Simulation summary

At the r2SCAN level, a 2D sheet of iridium dioxide (remark: without LO-TO splitting) shows a highest Γ-point phonon frequency of 562 cm⁻¹. At the PBE level, yttrium indium nitride (YIn₂N₃) (space group P-3m1, trigonal) (remark: without LO-TO splitting) shows a highest Γ-point phonon frequency of 546 cm⁻¹. At the LDA level, ZnCNi₃ (space group Pm-3m, cubic) (remark: without LO-TO splitting) shows a highest Γ-point phonon frequency of 661 cm⁻¹. At the PBE level, B3PAsSb (space group P3m1) (remark: without LO-TO splitting) shows a highest Γ-point phonon frequency of 741 cm⁻¹. According to r2SCAN, theta-CuGa₂ (remark: without LO-TO splitting) has a highest Γ-point phonon frequency of 247 cm⁻¹. According to r2SCAN+SOC, a 2D sheet of titanium diselenide (remark: without LO-TO splitting) has a highest Γ-point phonon frequency of 309 cm⁻¹. At the PBE level, rock-salt titanium mononitride (space group Fm-3m, cubic) (remark: without LO-TO splitting) shows a highest Γ-point phonon frequency of 507 cm⁻¹. At the MACE-MPA-0 (machine-learned potential) level, ZnSn3O4 (space group P4/mmm) (remark: without LO-TO splitting) shows a highest Γ-point phonon frequency of 532 cm⁻¹. According to PET-OMAD-S (machine-learned potential), zirconium tantalum silicide (ZrTa₃Si₄) (space group Pmm2, orthorhombic) (remark: without LO-TO splitting) has a highest Γ-point phonon frequency of 417 cm⁻¹. At the PBEsol level, 2H-CuAlO2 (space group P63/mmc) (remark: without LO-TO splitting) shows a highest Γ-point phonon frequency of 834 cm⁻¹. In the lab, CuAlO2 (rhombohedral delafossite, R-3m) shows a highest zone-centre phonon of 767.2 cm⁻¹ (Raman spectroscopy). According to MACE-MPA-0 (machine-learned potential), Mg2Zn3O5 (space group R3m) (remark: without LO-TO splitting) has a highest Γ-point phonon frequency of 563 cm⁻¹. According to MACE-MPA-0+D3(BJ) (machine-learned potential), SnPtS₂Se₂ (space group P2/m, monoclinic) (remark: without LO-TO splitting) has a highest Γ-point phonon frequency of 300 cm⁻¹. According to PBE, zinc-blende gallium(III) phosphide (space group F-43m, cubic) (remark: without LO-TO splitting) has a highest Γ-point phonon frequency of 345 cm⁻¹. In experiments on it, the highest zone-centre phonon is 367.3 cm⁻¹ (zinc blende, 300 K, Raman scattering). At the PBEsol level, cubic mercuric telluride (space group F-43m, cubic) (remark: without LO-TO splitting) shows a highest Γ-point phonon frequency of 110 cm⁻¹. As measured, HgTe (zinc blende, F-43m) has a highest zone-centre phonon of 116 cm⁻¹ (film, 1.5 K, resonant Raman scattering). According to r2SCAN, silver gallium oxide (space group R-3m, rhombohedral) (constrained to the AgInO₂ lattice) (remark: without LO-TO splitting) has a highest Γ-point phonon frequency of 530 cm⁻¹. In the lab, unstrained AgGaO2 (3-layer polytype, R-3m) shows a highest zone-centre phonon of 674 cm⁻¹ (powder, Raman). At the PET-OMAD-S+D3(BJ) (machine-learned potential) level, Al₄TeSeS₂ (space group P3m1, trigonal) (remark: without LO-TO splitting) shows a highest Γ-point phonon frequency of 469 cm⁻¹.